Simulation summary

1. orthorhombic LaScO₃: DFT-r2SCAN volume per atom 13.4 Å³ per atom [measured: volume 13.31 Å³/atom (diffraction)]
2. Th3P4-type La₃Se₄: DFT-r2SCAN enthalpy of formation -2.31 eV atom⁻¹ [measured: formation enthalpy -1340 kJ/mol (298 K)]
3. monoclinic NiPS₃ (C2/m, #12): DFT (LDA) enthalpy of formation -0.30 eV atom⁻¹
4. fluorite-type AuGa₂: DFT (LDA) isotropic modulus of rigidity 20.1 GPa, effective isotropic Young modulus Y 56.4 GPa, ν (polycrystalline) 0.404, elastic stiffness c11 115 GPa, elastic stiffness c12 88.7 GPa, elastic stiffness c13 88.7 GPa
5. tephroite (Mn₂SiO₄): r2SCANh enthalpy of formation -2.52 eV atom⁻¹ [measured: formation enthalpy -1730 kJ/mol (orthorhombic, 298 K)]
6. orthorhombic Cs₂CuNbSe₄ (Fddd, #70): SCAN a-axis length 5.761 Å, lattice parameter b 14.706 Å, c-axis lattice parameter 25.681 Å [measured: a = 5.804, b = 14.486, c = 25.418 Å (293 K, X-ray diffraction, on the paper's own axes)]
7. NdFeO₃ perovskite: PBE0 volume per atom 11.8 Å³ per atom [measured: volume 11.82 Å³/atom (293 K, diffraction)]
8. hexagonal Ba₃NiSb₂O₉ (P6₃mc, #186): PBE0 enthalpy of formation -2.15 eV atom⁻¹